Simulation summary

1. cubic LaHg3 (Pm-3m): PET-OMAD-S (machine-learned potential) V/N 26 Å³ per atom
2. monoclinic HfZr2SiO8 (C2/m): r2SCAN V/N 11 Å³ per atom
3. monoclinic BiSbSe3 (Cm), at 4.5 GPa: PBE+D3(BJ) lattice parameter a 14.22 Å, unit-cell edge length b 3.919 Å, cell parameter along the c axis 8.681 Å, ρ 7.804 g/cm3, average nearest-neighbor distance 2.719 Å, smallest first-neighbour distance of selenium 2.646 Å
4. CaAgAs (P-62m), +0.8% biaxial strain in the (0001) plane: PBE+D3(BJ) lowest zone-centre optic mode frequency (negative when imaginary) 77.46 cm-1
5. Ge4SSe3 (Pm), -2% biaxial strain in the (001) plane: LDA me* 0.21 m_e
6. orthorhombic Ti4CoAl7 (Pmmm): PET-OMat-S (machine-learned potential) (remark: not the ground state) E_f -0.4 eV per atom
7. ScAlN2 (P4/mmm), +1.6% biaxial strain in the (110) plane: PBE (remark: without LO-TO splitting) highest optical phonon frequency at Γ 584 cm-1
8. orthorhombic Pb2ZrTiO6 (Pmm2), +2.4% biaxial strain parallel to (010), zero out-of-plane strain: PBE theoretical electronic band gap 2.4 eV
9. trigonal Te (P3_121): PBE elastic stiffness constant C33 65.50 GPa, elastic stiffness constant C44 30.37 GPa, polycrystalline Poisson's ratio ν (Hill average) 0.213, aggregate compressional wave velocity VP 2.623 km s⁻¹, S-wave velocity of the polycrystalline material 1.584 km s⁻¹, θD from the mean sound velocity 160.0 K [expt.: C33 = 71.7 GPa (single crystal), C44 = 31.8 GPa (single crystal), Poisson's ratio = 0.33 (hexagonal), longitudinal speed of sound = 2610 m/s, or 2.61 km/s, transverse speed of sound = 1.41 km/s (polycrystal, 98% dense, ultrasonic pulse-echo), Debye temperature = 153 K (low-temperature value)]
10. trigonal RuNiBi2 (P-3m1), +1.6% biaxial strain parallel to (0001), zero out-of-plane strain: vdW-DF2 DOS within ~0.2 eV of EF 0.983 states/eV per atom, total energy per atom referenced to zero strain 5.978 meV atom⁻¹, mean in-plane stress σ∥ (positive = tensile) 2.366 GPa
11. rhombohedral Ca2P (R-3m): PBE+D3(BJ) DOS within ~0.2 eV of EF 0.678 states/eV per atom, Fermi velocity averaged over the Fermi surface 2.783 10⁵ m/s
12. trigonal AuNiPdSb (P3m1): PBEsol ρ 10.90 g/cm3, average nearest-neighbor distance 2.588 Å, lattice parameter a 3.900 Å, average Sb-site bond length (3 nearest neighbors) 2.556 Å
13. Au2NiAg (F-43m), at 10 GPa: PBE lattice parameter a 6.252 Å, ρ 15.23 g/cm3, average nearest-neighbor distance 2.707 Å, average Au-site bond length (8 nearest neighbors) 2.707 Å
14. HgCd4S5 (R3m): PET-OMat-S (machine-learned potential) incompressibility 53 GPa
15. monoclinic MgZn7O8 (Pm): SCAN theoretical electronic band gap 1.4 eV
16. orthorhombic GaAlN2 (Pmc2_1): r2SCAN E_f -1.2 eV per atom
17. SnHfSiO6 (P2221), P2221 order with 0% unlike pairs: revPBE energy relative to the P2 ordering 5.802 meV atom⁻¹
18. tetragonal Cu2CoMnO4 (I-4m2), (001) in-plane biaxial strain of +1%: PBEsol (remark: doubtful) DOS within ~0.2 eV of EF 0.455 states/eV per atom, spin polarisation of the electronic states near the Fermi level 26.78 %
19. L10 NiFe (P4/mmm): BLYP V/N 12 Å³ per atom [expt.: volume = 11.49 Å³/atom (diffraction)]
20. monoclinic Mo4S7Se (Pm): LDA V/N 17 Å³ per atom
21. hexagonal BN, at 1.5 GPa: LDA (VWN) me* 0.46 m_e
22. cubic Mn2HgCd (Fm-3m), +2.4% [111] uniaxial strain, lateral dimensions fixed: PET-OMat-S (machine-learned potential) total energy per atom referenced to zero strain 4.476 meV atom⁻¹, stress along the uniaxial loading direction (positive for tension) 3.162 GPa
23. rhombohedral GaAlNP (R3m), at 10 GPa: r2SCAN lowest zone-centre optic mode frequency (negative when imaginary) 122.3 cm-1
24. φ-AgIn2 (I4/mcm), +1.6% biaxial strain in the (001) plane, other dimensions held: LDA (remark: doubtful: the k-mesh, or the interpolation on it, may be too coarse) DOS within ~0.2 eV of EF 0.398 states/eV per atom, total energy per atom referenced to zero strain 5.639 meV atom⁻¹, mean in-plane stress σ∥ (positive = tensile) 2.378 GPa
25. BaVO2S (Pmm2), +2.25% uniaxial strain along [010]: PBE (remark: doubtful) total energy per atom referenced to zero strain 2.176 meV atom⁻¹
26. monoclinic Ge2N2O (Cc), -0.5% uniaxial deformation along [010]: WC hole effective mass (harmonic mean over directions) 1.984 m_e
27. rhombohedral Hf4S7Te (R3m): MACE-MPA-0 (machine-learned potential) (remark: without LO-TO splitting) highest optical phonon frequency at Γ 318 cm-1
28. rock-salt CsBr: PET-OMAD-S (machine-learned potential) V/N 46 Å³ per atom
29. orthorhombic LiEuAs (Pnma): PBE+U E_f -1.0 eV per atom
30. trigonal HfTaN2 (P-3m1): r2SCAN E_f -1.2 eV per atom
31. trigonal MgCdZn2O4 (P3m1), (11-20) in-plane biaxial strain of +2%: PBEsol me* 0.15 m_e
32. cubic KLaFeTaO6 (F-43m): PBEsol DOS within ~0.2 eV of EF 0.177 states/eV per atom, spin polarisation of the electronic states near the Fermi level 7.12 %, largest single-site spin moment (m_max) 3.694 μ_B